DFT results

CdI2-type platinum diselenide, ultrathin sheet, thickness of 3 layers / DFT-LDA / work function φ 5.0 eV
ZrC (zirconium monocarbide) (No. 160), (11-20) surface plane, thickness t = 4.9 Å / GGA-PBE / work function φ 3.0 eV; vs measured: ZrC (Fm-3m): work function 3.8 eV
CoPtAgAl (No. 216), (110) surface plane, thickness t = 6.4 Å / GGA-PBEsol / work function φ 4.9 eV
MnP-type palladium monosilicide, (001) surface plane, thickness t = 9.1 Å / GGA-PBE / work function φ 4.6 eV
MgAg (No. 166), (10-10) surface plane, thickness t = 6.0 Å / DFT-LDA / work function φ 4.0 eV
FePtNi<sub>2</sub> (No. 187), (11-20) surface plane, thickness t = 6.6 Å / GGA-PBE / work function φ 4.6 eV
MoGeSi (I4mm), (110) surface, 9.3 Å film / optB88-vdW / work function φ 4.4 eV
Si2CGe (P3m1), (11-20) surface, 5.1 Å film / GGA-PBEsol / work function φ 5.0 eV
Nb<sub>2</sub>AsP (No. 44), (010) surface plane, thickness t = 5.1 Å / GGA-PBEsol / work function φ 4.5 eV
Li<sub>5</sub>Al<sub>4</sub> (No. 164), (10-10) surface plane, thickness t = 15.4 Å / GGA-PBE / work function φ 3.1 eV
C (carbon) (No. 69), ultrathin sheet, 1-layer-thick film / DFT-LDA / work function φ 4.5 eV; vs measured: C (graphene, P63/mmc): work function 4.6 eV (monolayer)
K5Ba2Sb3, (100) film, about 9 Å thick (on the ordered crystal's own axes), with Rb for the outermost K / r²SCAN (remark: doubtful) / work function φ 2.3 eV
CrB-type calcium monosilicide, (001) surface plane, thickness t = 11.7 Å / revPBE / work function φ 3.2 eV
NbC (niobium monocarbide), (0001)-oriented slab, about 9 Å thick, with aluminum in place of the outermost niobium / GGA-PBE / work function φ 5.0 eV
Ni<sub>2</sub>GeSi (No. 31), (010) surface plane, thickness t = 15.8 Å / GGA-PBEsol / work function φ 4.7 eV
HfC, (001) film, about 9 Å thick, with Nb for the outermost Hf / GGA-PBE / work function φ 3.9 eV
bcc Fe (Im-3m), (111) surface, 5.7 Å film / GGA-PBE / work function φ 3.9 eV; vs measured: work function 4.81 eV ((111) face)
GeSiCSn (R3m), (11-20) surface, 5.6 Å film / GGA-PBEsol / work function φ 4.8 eV
rhombohedral antimony, (0001) surface plane, thickness t = 11.0 Å / DFT-LDA (remark: doubtful) / work function φ 4.6 eV; vs measured: Sb (rhombohedral, R-3m): work function 4.6 eV
rock-salt silicon carbide, (001) surface plane, thickness t = 4.1 Å / DFT-LDA / work function φ 4.9 eV; vs measured: SiC (4H, P63mc): work function 4.5 eV
Au (Im-3m), (110) surface, 4.6 Å film / DFT-LDA / work function φ 5.8 eV; vs measured: Au (fcc, Fm-3m): work function 5.37 eV ((110) face)
ZnGeN<sub>2</sub> (zinc germanium nitride) (No. 166), (10-10) surface plane, thickness t = 5.2 Å / GGA-PBEsol / work function φ 5.4 eV
Sn<sub>2</sub>GePb (No. 156), (11-20) surface plane, thickness t = 6.7 Å / GGA-PBEsol / work function φ 4.6 eV
PtPb<sub>4</sub> (No. 125), (101) surface plane, thickness t = 6.7 Å / GGA-PBE / work function φ 3.9 eV